First-principles data

[rVV10] C8H6F4 (P-1): ΔHf = -0.56 eV/atom
[PET-OMat-S (machine-learned potential)] tetragonal Ni4Pt2PdFe (No. 115): C44 = 99.86 GPa, ν (Hill average) = 0.305, longitudinal sound velocity vl (polycrystalline) = 4.685 km/s, shear sound speed (polycrystalline) = 2.481 km/s, Debye temperature from elastic wave velocities = 352.9 K
[rev-vdW-DF2] trigonal ordered GaTe0.5Se0.5 (No. 164), P-3m1 ordered phase, 0% dissimilar pairs: calculated bandgap energy = 0.31 eV [measured: GaTe0.5Se0.5 (alloy, monoclinic, C2/m): band gap 1.8 eV (nanostructure, photoluminescence)]
[optPBE-vdW] orthorhombic MgHg4Se4Te (No. 44): mean atomic volume = 31.7 Å3/atom
[HLE16] half-Heusler TiNiGe (F-43m), +2.4% uniaxial strain along [111]: electron band mass = 0.81 mₑ
[r2SCAN meta-GGA] rhombohedral InMg2N (No. 166): mean atomic volume = 17.0 Å3/atom
[TM] rhombohedral Sc2GeAt2 (No. 166): average DOS within approximately ±0.2 eV of the Fermi level = 0.148 states/eV per atom
[QSGW] rhombohedral InAlLa2O6 (No. 148): calculated bandgap energy = 7.10 eV
[HSE06 hybrid DFT] As2SnTeSe4 (P1): calculated bandgap energy = 1.43 eV
[BEEF-vdW] Ti5Al11 (P4mm), +1.2% uniaxial strain along [110]: calculated bandgap energy = 0.00 eV
[DFT (PBEsol)] CaLaMg (I4mm): calculated density = 3.450 g/cm3, average nearest-neighbor distance = 3.399 Å, lattice parameter a = 3.673 Å, c-axis lattice parameter = 14.51 Å, mean distance between the magnesium site and the 8 closest atoms = 3.401 Å
[r2SCAN meta-GGA] tetragonal NiPd2Cr (No. 119): magnetic moment per atom = 0.17 Bohr magnetons per atom
[HSE06+D3] orthorhombic SO2 (No. 41), +1.6% axial strain along [100] at fixed cross-section: strong-absorption onset (α = 10 μm⁻¹) = 5.353 eV, R at 589 nm = 4.687 %, 589 nm refractive index = 1.553, k at 589 nm = 0.000, 193 nm refractive index = 2.175, k at 193 nm = 0.250 [measured: SO2 (Aea2): refractive index 1.48 (film, at 670 nm, 85 K, two-angle laser interferometry)]
[PBEsol+DMFT] Sc2Fe7 (C2/m): largest long-lived d-shell local moment in the paramagnetic state = 1.457 μB, maximum short-time (τ = 0) d-shell moment = 2.207 μB, quasiparticle mass renormalization = 2.874
[PBE0@PBE] wolframite-type MgWO4 (P2/c), +1.5% uniaxial strain along [100], other dimensions held: calculated bandgap energy = 5.83 eV [measured: unstrained MgWO4 (wolframite, P2/c): band gap 4.06 eV (direct, optical absorption)]
[HSE06 hybrid DFT] orthorhombic ZrZnCu2S4 (No. 31): calculated bandgap energy = 2.38 eV
[PBEsol+SOC] monoclinic H4FeO2Br2 (No. 12): magnetic moment per atom = 0.44 Bohr magnetons per atom
[HSE06+D3] beta-As2Te3 (No. 166), +2.4% axial strain along [0001] at fixed cross-section: calculated bandgap energy = 0.50 eV [measured: unstrained As2Te3 (C2/m): band gap 1.0 eV (298 K)]
[r²SCAN+rVV10] Mn2V3AlS8 (R-3m): ΔHf = -1.27 eV/atom
[DFT (PBEsol)] trigonal BiPd2Te3 (No. 164): mean atomic volume = 24.6 Å3/atom
[r2SCAN meta-GGA] monoclinic Be2Si2BiAs3 (No. 5): strong-absorption onset (α = 10 μm⁻¹) = 2.236 eV, R at 589 nm = 38.76 %, 589 nm refractive index = 4.280, k at 589 nm = 0.272, 193 nm refractive index = 1.419, k at 193 nm = 2.680
[SevenNet-0 (machine-learned potential)] tetragonal NiPt9Ta2 (No. 123): C44 = 63.57 GPa, ν (Hill average) = 0.401, longitudinal sound velocity vl (polycrystalline) = 3.957 km/s, shear sound speed (polycrystalline) = 1.609 km/s, Debye temperature from elastic wave velocities = 217.6 K
[vdW-DF2] rhombohedral MgIrSrBa (No. 160), biaxially strained by +2.4% in the (0001) plane, cell otherwise fixed: average DOS within approximately ±0.2 eV of the Fermi level = 0.699 states/eV per atom
[HSE06 hybrid DFT] monoclinic Cu8CaBaAs4 (No. 12) (remark: doubtful: it includes the strain energy of another functional's geometry): ΔHf = -0.40 eV/atom
[r²SCAN+rVV10] orthorhombic SbAl4PAs4 (No. 44): average DOS within approximately ±0.2 eV of the Fermi level = 0.216 states/eV per atom
[LAK] cubic antiperovskite Ca3GeO: strong-absorption onset (α = 10 μm⁻¹) = 1.172 eV, R at 589 nm = 33.74 %, 589 nm refractive index = 3.267, k at 589 nm = 1.230, 193 nm refractive index = 1.145, k at 193 nm = 1.478
[DFT (PBEsol)] monoclinic Hg3Sn2Se2Te3 (No. 12): mean atomic volume = 26.6 Å3/atom
[vdW-DF-cx] cubic Li5La (No. 216): average DOS within approximately ±0.2 eV of the Fermi level = 0.618 states/eV per atom
[PBEsol+SOC] tetragonal NiMn2Ge (No. 123): average DOS within approximately ±0.2 eV of the Fermi level = 0.914 states/eV per atom, highest spin magnetic moment among all atomic sites = 2.275 μB, largest orbital moment magnitude on any atom = 0.016 μB
[DFT (PBEsol)] orthorhombic GaNb3N (No. 63), under biaxial strain of -1.6% in the (001) plane: average DOS within approximately ±0.2 eV of the Fermi level = 0.508 states/eV per atom, strain energy = 9.235 meV atom⁻¹, average in-plane stress (σxx + σyy)/2 (tensile > 0) = -6.684 GPa
[optB88-vdW] tetragonal AlPt12Cr3 (No. 123): average DOS within approximately ±0.4 eV of the Fermi level = 0.973 states/eV per atom, electron spin polarization in an energy window around EF = 51.03 %, highest spin magnetic moment among all atomic sites = 2.631 μB
[HSE06 hybrid DFT] BaSrCo2Rh4In8 (P2/m): calculated bandgap energy = 0.00 eV